Calculated properties

At the MACE-MPA-0 (machine-learned potential) level, the (110) surface of CsCl-type RhSc (11.3 Å slab) shows a surface energy of 1.5 J/m2.

At the DFT (PBE) level, the (001) surface of MgO5Zr2 (space group Cmcm, No. 63) (10.4 Å slab) shows an ionization potential of 5.4 eV.

At the PET-OMat-S+D3(BJ) (machine-learned potential) level, AsGaIn3Sb3 (space group Aem2, No. 39) shows a volume of 32 Å³/atom.

At the AM05 level, a neutral arsenic-on-antimony antisite defect (AsSb) (next to 2 Al and 2 B) in AlAsBSb (space group P1, No. 1) (48-atom supercell, referenced to the pure elements) (remark: doubtful: it includes the strain energy of another functional's geometry) shows a formation energy of -0.6 eV.

At the DFT (PBE) level, Al2As4GaIn2P (space group Cm, No. 8) shows a formation energy of -0.4 eV/atom.

According to DFT (PBE), caesium germanium iodide (CsGeI3) (space group P4/mbm, No. 127) has a calculated band gap of 0.6 eV. In experiments on CsGeI3 (R3m), the band gap is 1.6 eV.

At the DFT (r2SCAN) level, Se substituting for P (site 1 of 2) in In2AsP (space group P-4m2) (1 in 6) (remark: doubtful: it includes the strain energy of another functional's geometry) shows a substitution energy of 0.3 eV.

At the DFT (LDA) level, CoIn2Mn (space group P4/mmm, No. 123) shows a density of states within about 0.4 eV of the Fermi level of 1.015 states/eV per atom, a spin polarisation near the Fermi level of -57.50 % and a largest spin moment on one atom of 3.523 μB.